First-principles data

hybrid DFT (HSE06) gives scheelite-type SrMoO4 [I41/a] a unit-cell edge length a of 5.423 angstrom and a lattice parameter c of 12.062 angstrom. Measurements on it find a = 5.395, c = 12.026 Å (diffraction).
vdW-DF2 gives marcasite-type FeSe2 a unit-cell edge length a of 5.021 angstrom, a unit cell dimension b of 6.019 angstrom and a lattice parameter c of 3.729 angstrom. Measurements on FeSe2 (Pnnm) find a = 4.783, b = 5.777, c = 3.579 Å (50 K, diffraction, on the paper's own axes).
SCAN gives γ-Ge3N4 [Fd-3m, cubic] a unit-cell edge length a of 8.228 angstrom. In the lab, Ge3N4 (Fd-3m) shows a = 8.213 Å (γ, spinel).
BLYP gives La1 Te3 [Cmcm, orthorhombic] (remark: it relaxed far from the starting structure) a unit-cell edge length a of 4.545 angstrom, a unit cell dimension b of 39.731 angstrom and a lattice parameter c of 4.537 angstrom. As measured, La1 Te3 (Cmcm) has a = 4.404, c = 4.421 Å (single crystal, synchrotron X-ray diffraction, on the paper's own axes).
r2SCAN+rVV10 predicts that B5 Ba1 K1 O9 [P21/c, monoclinic] has a unit-cell edge length a of 6.669 angstrom, a unit cell dimension b of 14.378 angstrom, a lattice parameter c of 8.363 angstrom and a ∠(a, c) of 104.54 deg.
r2SCAN-L predicts that demicheleite-(Br) (BiSBr) [Pnma, orthorhombic] has a unit-cell edge length a of 8.332 angstrom, a unit cell dimension b of 4.083 angstrom and a lattice parameter c of 10.105 angstrom. In experiments on BiSBr (Pnma), a = 8.155, b = 4.064, c = 9.86 Å (powder X-ray diffraction, on the paper's own axes).
revTPSS predicts that Be2SiO4 [R-3] has a unit-cell edge length a of 12.543 angstrom and a lattice parameter c of 8.273 angstrom. Experimentally, it has a = 12.472, c = 8.252 Å (phenacite, 298 K, X-ray diffraction).
rVV10 predicts that Lu5Ge3 [P63/mcm] has a unit-cell edge length a of 8.320 angstrom and a lattice parameter c of 6.222 angstrom. In the lab, Lu5Ge3 (P63/mcm) shows a = 8.24, c = 6.17 Å (hexagonal).
revTPSS gives Ba1 Cr1 O4 [Pnma, orthorhombic] a unit-cell edge length a of 9.120 angstrom, a unit cell dimension b of 5.526 angstrom and a lattice parameter c of 7.349 angstrom. As measured, Ba1 Cr1 O4 (Pnma) has a = 9.117, b = 5.526, c = 7.335 Å (powder X-ray diffraction at ambient conditions, on the paper's own axes).
HSEsol gives rhombohedral Bi2Te3 [R-3m, rhombohedral] a unit-cell edge length a of 4.351 angstrom and a lattice parameter c of 30.964 angstrom. In the lab, Bi2Te3 (R-3m) shows a = 4.383, c = 30.487 Å (tellurobismuthite, hexagonal axes).
r2SCANh gives AlOCl [Pmmn] a unit-cell edge length a of 3.142 angstrom, a unit cell dimension b of 3.611 angstrom and a lattice parameter c of 8.091 angstrom. When AlOCl (Pmmn) is measured, a = 3.61, b = 3.62, c = 7.67 Å (diffraction, on the paper's own axes).
hybrid DFT (HSE06) predicts that magnesite (MgCO3) has a unit-cell edge length a of 4.634 angstrom and a lattice parameter c of 15.067 angstrom. In experiments on MgCO3 (R-3c), a = 4.663, c = 15.015 Å (magnesite).
MS2 predicts that B3 Cd4 Lu1 O10 [Cm, monoclinic] has a unit-cell edge length a of 7.909 angstrom, a unit cell dimension b of 15.682 angstrom, a lattice parameter c of 3.442 angstrom and a ∠(a, c) of 99.71 deg.
RPBE gives ZrGeO4 [I41/a] a unit-cell edge length a of 4.941 angstrom and a lattice parameter c of 10.828 angstrom. Experimentally, ZrGeO4 (I41/a) has a = 4.87, c = 10.57 Å (scheelite type).
r2SCAN+D4 gives PbFCl-type SrClF a unit-cell edge length a of 4.113 angstrom and a lattice parameter c of 6.960 angstrom. In experiments on it, a = 4.126, c = 6.958 Å (diffraction).
PBE0 predicts that Ba3 Cl1 In1 S4 [I4/mcm, tetragonal] has a unit-cell edge length a of 8.401 angstrom and a lattice parameter c of 14.454 angstrom. As measured, Ba3 Cl1 In1 S4 (I4/mcm) has a = 8.361, c = 14.381 Å (296 K, diffraction).
PBE+D3 gives Rb3Ta2AsS11 [Cc] a unit-cell edge length a of 14.454 angstrom, a unit cell dimension b of 12.804 angstrom, a lattice parameter c of 9.526 angstrom and a ∠(a, c) of 98.98 deg.
vdW-DF-cx predicts that Gd1 Ni1 [Cmcm, orthorhombic] has a unit-cell edge length a of 3.685 angstrom, a unit cell dimension b of 10.165 angstrom and a lattice parameter c of 4.190 angstrom. In the lab, it shows a = 3.764, b = 10.329, c = 4.242 Å (diffraction, on the paper's own axes).
PBE0 gives zinc-blende CdSe a unit-cell edge length a of 6.138 angstrom. Measurements on it find a = 6.08 Å (zincblende, 300 K).
LAK predicts that Ni2VGa [Fm-3m] has a unit-cell edge length a of 5.824 angstrom. As measured, it has a = 5.806 Å (diffraction).
revTPSS gives Hg1 O4 S1 [Pmn21, orthorhombic] a unit-cell edge length a of 6.650 angstrom, a unit cell dimension b of 4.831 angstrom and a lattice parameter c of 4.883 angstrom. Experiment gives Hg1 O4 S1 (Pmn21) a = 6.572, b = 4.778, c = 4.812 Å (diffraction, on the paper's own axes).
DFT (PBE) gives ErBiW2O9 [Pnma] a unit-cell edge length a of 32.335 angstrom, a unit cell dimension b of 5.693 angstrom and a lattice parameter c of 3.961 angstrom. Measurements on ErBiW2O9 (Pnma) find a = 32.112, b = 5.64, c = 3.958 Å (293 K, diffraction, on the paper's own axes).
optB88-vdW predicts that LiNiPO4 [Pnma] has a unit-cell edge length a of 10.045 angstrom, a unit cell dimension b of 5.872 angstrom and a lattice parameter c of 4.696 angstrom. Experiment gives it a = 10.036, b = 5.856, c = 4.676 Å (powder X-ray diffraction, on the paper's own axes).
PBE0 predicts that aragonite CaCO3 [Pnma] has a unit-cell edge length a of 5.760 angstrom, a unit cell dimension b of 4.962 angstrom and a lattice parameter c of 7.967 angstrom. Experimentally, CaCO3 (Pnma) has a = 5.743, b = 4.962, c = 7.969 Å (diffraction, on the paper's own axes).